Computed values

Ba3AgPdO6 in No. 167 by r2SCAN (remark: has imaginary modes; without LO-TO splitting) -> highest zone-center phonon 536 cm⁻¹
BaMg5Si3 in No. 63, CB electrons by HSE06 + spin-orbit coupling -> Seebeck coefficient at 600 K (doping 1e+18 per cm³) -2 μV/K, Seebeck coefficient at 600 K (doping 1e+19 per cm³) -47 μV/K, Seebeck coefficient at 600 K (doping 1e+20 per cm³) -154 μV/K, Seebeck coefficient at 600 K (doping 1e+21 per cm³) -52 μV/K
C15 Laves phase BaPd2 in Fd-3m, electrons by r2SCAN + spin-orbit coupling (remark: The undoped crystal's own electrons and holes change the coefficient by 10 μV/K or more up to 10²¹ per cm³ at 300 K, up to 10²¹ at 600 K and up to 10²¹ at 900 K, and the second set's often at heavier doping and lower temperature too. Those values hang on the overlap, and on giving electrons and holes the same relaxation time. HSE06 gives these bands no gap) -> highest power factor over relaxation time (300 K) 11 ×10¹⁰ W/(m K² s), highest power factor over relaxation time (600 K) 33 ×10¹⁰ W/(m K² s), highest power factor over relaxation time (900 K) 48 ×10¹⁰ W/(m K² s)
Li2TeO3 (lithium tellurite) in No. 15, CB electrons by HSE06 + spin-orbit coupling -> Seebeck coefficient at 900 K (doping 1e+18 per cm³) -714 μV/K, Seebeck coefficient at 900 K (doping 1e+19 per cm³) -516 μV/K, Seebeck coefficient at 900 K (doping 1e+20 per cm³) -318 μV/K, Seebeck coefficient at 900 K (doping 1e+21 per cm³) -122 μV/K
CuAuAl2O4 in No. 187 by HSE06 -> electronic permittivity 5.81, refractive index 2.41, birefringence 0.454, reflectance below the gap 0.171, electronic polarisability 12.4 Å³ per formula unit
TlC6OF5 in No. 2, p-type carriers by r2SCAN + spin-orbit coupling (remark: The holes are so heavy that they may hop rather than move in bands, which the calculation assumes) -> Seebeck coefficient at 600 K (doping 1e+18 per cm³) 746 μV/K, Seebeck coefficient at 600 K (doping 1e+19 per cm³) 547 μV/K, Seebeck coefficient at 600 K (doping 1e+20 per cm³) 349 μV/K, Seebeck coefficient at 600 K (doping 1e+21 per cm³) 153 μV/K
Sr4AlTaO8 in No. 65 by r2SCAN (remark: without LO-TO splitting) -> highest zone-center phonon 854 cm⁻¹
ZrFeP in No. 62 by r2SCAN (remark: without LO-TO splitting) -> highest zone-center phonon 378 cm⁻¹
LiCrGe2O6 in No. 15 by r2SCAN+U -> volume 11.2 Å³ per atom; vs experiment: LiCrGe2O6 (P21/c): volume 10.79 Å³/atom (295 K, diffraction)
Ca3Bi2Te6 in No. 166 by r2SCAN+rVV10 -> calculated least direct gap with spin-orbit coupling 0.15 eV
SrSi2O5 in No. 64, p-type carriers by HSE06 + spin-orbit coupling -> highest power factor over relaxation time (300 K) 11 ×10¹⁰ W/(m K² s), highest power factor over relaxation time (600 K) 19 ×10¹⁰ W/(m K² s), highest power factor over relaxation time (900 K) 28 ×10¹⁰ W/(m K² s)
PbV2O6 (lead metavanadate) in No. 12, CB electrons by HSE06 + spin-orbit coupling (remark: The electrons are so heavy that they may hop rather than move in bands, which the calculation assumes) -> Seebeck coefficient at 600 K (doping 1e+18 per cm³) -828 μV/K, Seebeck coefficient at 600 K (doping 1e+19 per cm³) -630 μV/K, Seebeck coefficient at 600 K (doping 1e+20 per cm³) -431 μV/K, Seebeck coefficient at 600 K (doping 1e+21 per cm³) -232 μV/K
Bi6Ti3TeO18 in No. 1, p-type carriers by HSE06 + spin-orbit coupling -> Seebeck coefficient at 600 K (doping 1e+18 per cm³) 774 μV/K, Seebeck coefficient at 600 K (doping 1e+19 per cm³) 576 μV/K, Seebeck coefficient at 600 K (doping 1e+20 per cm³) 377 μV/K, Seebeck coefficient at 600 K (doping 1e+21 per cm³) 179 μV/K
C7H7LaN2O8 in P-1, electrons by r2SCAN + spin-orbit coupling (remark: The electrons are so heavy that they may hop rather than move in bands, which the calculation assumes) -> Seebeck coefficient at 300 K (doping 1e+18 per cm³) -696 μV/K, Seebeck coefficient at 300 K (doping 1e+19 per cm³) -497 μV/K, Seebeck coefficient at 300 K (doping 1e+20 per cm³) -299 μV/K, Seebeck coefficient at 300 K (doping 1e+21 per cm³) -95 μV/K
MgAs4 in No. 92 by r2SCAN (remark: without LO-TO splitting) -> highest zone-center phonon 288 cm⁻¹
ordered In0.5Al0.5N in No. 26, calculated at 600 K by r2SCAN -> frequency below which heat is carried (50%) 77 cm-1, frequency below which heat is carried (90%) 277 cm-1